Calculated properties

Compound & Space group & System & lab value & Method & Remark & Result \\
\hline
Ag5AuCa3Mg3 & Cm & - & - & PET-OMat-S (machine-learned potential) & - & E_f -0.35 eV/atom \\
CaN2Zr & R-3m & under 1.5 GPa pressure & - & HSE06 & - & theoretical band gap 1.41 eV \\
AlBN2 & P-4m2 & -0.75% (110) biaxial strain & - & BLYP & - & energy difference ΔE with respect to the unstrained lattice 1.432 meV/atom; average in-plane normal stress (+ tensile, − compressive) -3.544 GPa \\
AlGaNbTi & Pmmm & - & - & HSE06 & - & atomic volume 16.0 Å³/atom \\
AgGeLiO3 & P2_12_12_1 & - & - & LDA & doubtful: it includes the strain energy of another functional's geometry & E_f -1.57 eV/atom \\
Al3NP2 & P6_3mc & under 7.5 GPa pressure & - & HSE06 & - & a-axis lattice constant 3.525 angstrom; c-axis lattice parameter 17.58 angstrom; crystal density 2.755 g cm⁻³; average nearest-neighbor distance 2.086 angstrom; smallest first-neighbour distance of aluminum 1.859 angstrom; first-shell Al bond distance (max.) 2.311 angstrom \\
scheelite lanthanum niobate & - & under uniaxial strain of -1.5% in the [001] direction & unstrained LaNbO4 (monoclinic fergusonite, C2/c): highest zone-centre phonon 803.4 cm⁻¹ (powder, 300 K, Raman spectroscopy) & PBEsol & without LO-TO splitting & highest optical phonon frequency at Γ 790 cm^-1 \\
La4O9Sc2 & P3m1 & - & - & PBEsol & doubtful & directionally averaged hole effective mass (harmonic mean) 5.189 mₑ \\
CuLaNi4 & F-43m & - & - & HSE06 & - & lowest q = 0 optical phonon frequency ν_opt (minus sign if imaginary) 94.62 cm^-1 \\
Fe2O7Sb2 & C2/m & in the Fe2As2O7 lattice & - & HSE06 & doubtful: it relaxed to a cell whose proportions differ from the given one's by over 8% & net magnetic moment μ 0.73 μB per atom \\
BeCd4S2Te3 & R3m & - & - & PBEsol & - & atomic volume 27.8 Å³/atom \\
CPbSiSn & R3m & - & - & PBEsol & without LO-TO splitting & highest optical phonon frequency at Γ 794 cm^-1 \\